Calculated properties

Compound; Space group; Case; Method; Result; experimental value
B2 TiRu; -; -; r²SCAN+rVV10; E_form -0.8 eV atom⁻¹; formation enthalpy = -154 kJ/mol (calorimetry)
hexagonal TaWSi4; P6_422; interstitial H; r2SCAN; "interstitial hydrogen binding energy -1.33 eV; partial atomic volume of a single added H atom 2.4 Å3; net spin moment change of the simulation cell after inserting one hydrogen atom 0.00 μ_B"; -
hexagonal scandium oxysulfide (Sc2O2S); P6_3/mmc; (10-10) surface; HSE06, with the vacuum from r²SCAN; "ionization energy (HSE06) 6.43 eV; electron affinity (EA) from the HSE06 hybrid functional 3.24 eV"; -
TiC on 2.1 nm HfO2 and 0.5 nm SiO2, cap plane with 2 Ta, oxygen plane with 3 vacant, contact plane with 4 vacant; -; -; LDA; "gate-source threshold voltage 0.545 V; log₁₀ of the leakage current density through the gate stack -5.42 A/cm²; number of channel carriers per unit area 2.51 10¹²/cm²; Φm,eff 4.74 eV; interfacial separation energy 11.3 J/m2"; -
−2% strained Pt(111) at 100 Pa and 180 °C; -; -; PBE; "E_exch with layer 2 (minimum) 0.00 eV; O + H barrier height 0.97 eV; Ea(OH + H) 0.22 eV; log10(time to clean [s]) -2.23"; -
tetragonal ThCuAsO; P4/nmm; -; HSE06+D3; atomic volume 16 Å³ per atom; -
orthorhombic TlBO3; Pnma; -; r²SCAN+rVV10; E_form -1.6 eV atom⁻¹; -
cubic LaIr3; Pm-3m; -; PBE; magnetic moment 0.0 μB/atom; -